GGA-PBEsol run on SrPdGe3 (I4mm) finished: length of lattice vector a = 4.463 Å, unit-cell edge length c = 10.15 Å, mass density = 6.765 g/cm^3, average distance from each atom to its closest neighbor = 2.650 Å [experiment: a = 4.468 Å (X-ray powder diffraction)]
r²SCAN run on PdAg (No. 59) finished: length of lattice vector a = 2.824 Å, b lattice parameter = 4.021 Å, unit-cell edge length c = 5.633 Å, mass density = 11.12 g/cm^3, average distance from each atom to its closest neighbor = 2.775 Å
GGA-PBEsol run on BaPbTi2O6 (No. 38) finished: length of lattice vector a = 7.845 Å, b lattice parameter = 5.620 Å, unit-cell edge length c = 5.673 Å, mass density = 7.121 g/cm^3, average distance from each atom to its closest neighbor = 2.031 Å, min. Ti–1NN distance = 1.859 Å
GGA-PBEsol run on cobalt digermanide (No. 12) finished: length of lattice vector a = 8.367 Å, b lattice parameter = 3.341 Å, unit-cell edge length c = 7.005 Å, mass density = 8.030 g/cm^3, average distance from each atom to its closest neighbor = 2.391 Å, cell angle beta (conventional cell) = 120.4 ° [experiment: CoGe2 (face-centered orthorhombic): density 7.5 g/cm³]
r2SCAN+D3(BJ) run on ordered TiS1.5Te0.5 (No. 156) finished: length of lattice vector a = 3.482 Å, unit-cell edge length c = 11.99 Å, mass density = 4.211 g/cm^3, average distance from each atom to its closest neighbor = 2.472 Å, min. S–1NN distance = 2.374 Å, longest S bond length in the first coordination shell = 2.440 Å
HSE run on nickel selenite (No. 62), -4.5% biaxial strain in the (001) plane (remark: not the ground state) finished: length of lattice vector a = 5.636 Å, b lattice parameter = 7.204 Å, unit-cell edge length c = 5.123 Å, mass density = 5.928 g/cm^3, average distance from each atom to its closest neighbor = 1.776 Å, min. O–1NN distance = 1.711 Å
HSE run on strontium metaniobate (No. 162), -2.4% biaxial strain in the (0001) plane finished: length of lattice vector a = 5.165 Å, unit-cell edge length c = 5.469 Å, mass density = 4.856 g/cm^3, average distance from each atom to its closest neighbor = 2.026 Å, min. Nb–1NN distance = 1.961 Å, longest Nb bond length in the first coordination shell = 1.961 Å [experiment: unstrained SrNb2O6 (monoclinic, P21/c): density 5.11 g/cm³ (298 K)]
HSE run on AgAlSiTe4 (I-4) finished: length of lattice vector a = 6.167 Å, unit-cell edge length c = 11.43 Å, mass density = 5.146 g/cm^3, average distance from each atom to its closest neighbor = 2.584 Å, min. Ag–1NN distance = 2.813 Å, longest Ag bond length in the first coordination shell = 2.813 Å